First-principles data

orthorhombic V-In compound V5In (No. 65) was studied in HISS+SOC, where its theoretical energy band gap equals 0.0 eV. Ga4NP2As (Cm) (+3% uniaxial strain along [001]) was studied in r2SCAN, where its volume per atom equals 19 Å3/atom. Within LDA, CrGeO3 (Pmma) (spins ferromagnetic) is found to have a density of electronic states g(E) within roughly 0.2 eV on either side of the Fermi level of 0.279 states/eV per atom, a spin polarization near the Fermi level of 71.24 % and a maximum atom-resolved spin moment of 3.032 μB. Within MACE-MPA-0 (machine-learned potential), rhombohedral CuSiO3 (No. 161) is found to have a Hill shear modulus of 100.2 GPa, a polycrystalline Young's modulus (Hill) of 262.3 GPa, a C11 of 428.0 GPa, a C12 of 199.4 GPa, a C13 of 118.0 GPa and a C33 of 358.8 GPa. Pb2TiSiO6 (P4/mmm) was studied in r2SCAN, where its density ρ equals 8.627 g/cm3, its ⟨dNN⟩ equals 2.016 Å, its a-axis length equals 3.870 Å, its c-axis lattice parameter equals 7.535 Å and its ⟨dNN⟩ (Si site, 6-fold coordination) equals 1.868 Å. orthorhombic PdGe was studied in BEEF-vdW, where its volume per atom equals 17 Å3/atom. In the lab, it shows a volume of 15.75 Å³/atom (diffraction). Within PBEsol, rhombohedral Mo-Cr-Mn compound Mo2CrMn3 (No. 166) is found to have a density of electronic states g(E) within roughly 0.2 eV on either side of the Fermi level of 1.463 states/eV per atom. Within G0W0+BSE, hexagonal barium selenide (BaSe) (No. 194) is found to have a real part of the complex refractive index at 589 nm with excitonic effects of 2.409. Measurements on BaSe (B1, Fm-3m) find a refractive index of 2.268 (at 589 nm).